Calculated properties

1. Cu1 Fe1 Pd2, film with its surfaces parallel to the (100) planes, ~8 Å slab cut parallel to the {110} planes of the tetragonal parent structure: DFT-PBEsol magnetic moment 0.97 μB/atom
2. orthorhombic Co1 Ga5 La1 Ni1 (space group Imm2): DFT-r2SCAN density of states within about 0.4 eV of the Fermi energy 0.397 states/eV per atom, Voigt–Reuss–Hill shear modulus 54.39 GPa, VRH Young's modulus 137.7 GPa, mixing enthalpy with respect to Immm LaCo2Ga5 and Immm LaNi2Ga5 -4.709 meV atom⁻¹, VRH Poisson's ratio 0.266, isotropic aggregate V_P 4.777 km/s
3. TaPd (space group P4/mmm), (110) surface, 7.9 Å film: DFT-PBEsol WF 4.44 eV
4. monoclinic Ga1 Ge4 Ni2 Sc4 (space group C2/m), (110) slab, 11.4 Å thick: DFT-r2SCAN WF 3.41 eV
5. monoclinic Ag2 Co1 Ir1 Te4 (space group P2/m): PBEsol+DMFT largest screened d-shell local moment in the paramagnetic phase 0.139 μB, largest instantaneous d-shell magnetic moment 1.314 μB, quasiparticle mass renormalisation 1.130
6. L21 FeCo2Ga, Sn_{Fe} defect, sublattice concentration 1/8: DFT-r2SCAN energy of substitution 1.72 eV
7. Cs6AgAuO2 (space group P-6m2): DFT (LDA) (remark: doubtful) harmonic average of the effective mass of holes over crystal directions 8.873 m_0
8. tetragonal Ag1 Hf2 Nb1 (space group P4/mmm), (110) slab, 9.5 Å thick: HISS (remark: doubtful: it includes the strain energy of another functional's geometry) specific surface energy 2.01 J/m2
9. monoclinic Hg1 Mg1 Se4 Zn2 (space group Cm), Ag_{Hg} defect, sublattice concentration 1/4: DFT-PBEsol energy of substitution 0.85 eV
10. tetragonal Mg2 Si1 (space group P4/nmm): MACE-MPA-0 (machine-learned potential) volume per atom 19.9 Å³/atom [experiment: Mg2 Si1 (Fm-3m): volume 21.22 Å³/atom (diffraction)]
11. HfNb6AlC4 (space group P-6m2), neutral Hf-on-Nb antisite (site 2 of 3), 48-atom cell, from the pure elements: DFT-HSE06 (remark: doubtful: it includes the strain energy of another functional's geometry) ΔE_f -0.36 eV
12. tetragonal Ba1 Ga2 Ge2 (space group I4/mmm), (100) slab, 4.5 Å thick: DFT-HSE06 calculated bandgap energy 0.00 eV
13. orthorhombic Al2 As5 Ga1 In2 (space group Imm2): DFT-PBEsol B_0 65 GPa
14. tetragonal Ba2 O6 Sc1 Sn1 (space group P4/mmm): HISS calculated bandgap energy 0.00 eV
15. monoclinic EuI2: DFT-PBEsol volume per atom 38.6 Å³/atom [experiment: volume 41.04 Å³/atom (diffraction)]
16. Ca2Pb (space group Pnma), (100) surface, 14.7 Å film: DFT-PBEsol mean nearest-neighbor separation 3.191 Å, separation of the film's two opposite outermost atomic planes 14.14 Å, shortest interatomic contact 3.100 Å
17. Fe5Ir (space group P4/mmm): optB88-vdW magnetic moment 2.24 μB/atom
18. monoclinic Co1 P1 S1 (space group P2_1/c), (110) slab, 11.3 Å thick: HISS valence band maximum below the vacuum level 5.31 eV
19. tetragonal Al1 Ca1 Si1 (space group I4_1md), (100) slab, 4.2 Å thick: DFT (LDA) (remark: doubtful: the gap is so narrow that the bands may be crossed or inverted) calculated bandgap energy 0.10 eV [experiment: bulk Al1 Ca1 Si1 (phase not stated): band gap 0 eV (a metal, no gap)]
20. Ta2NbW13 (space group Amm2): MACE-MPA-0 (machine-learned potential) formation energy -0.06 eV atom⁻¹
21. hexagonal Au1 Ga1 Zr1 (space group P6_3mc), (11-20) slab, 6.5 Å thick: HSE03 (remark: doubtful: it includes the strain energy of another functional's geometry) specific surface energy 1.84 J/m2
22. tetragonal As1 Nb1 Sc1 (space group P4/nmm): r2SCAN+SOC density of states within about 0.4 eV of the Fermi energy 0.599 states/eV per atom
23. tetragonal As4 Ca2 Cu3 Ni1 (space group P-4m2): DFT-r2SCAN calculated bandgap energy 0.00 eV
24. Y4ScS4 (space group I4/m): r2SCAN+SOC volume per atom 22.1 Å³/atom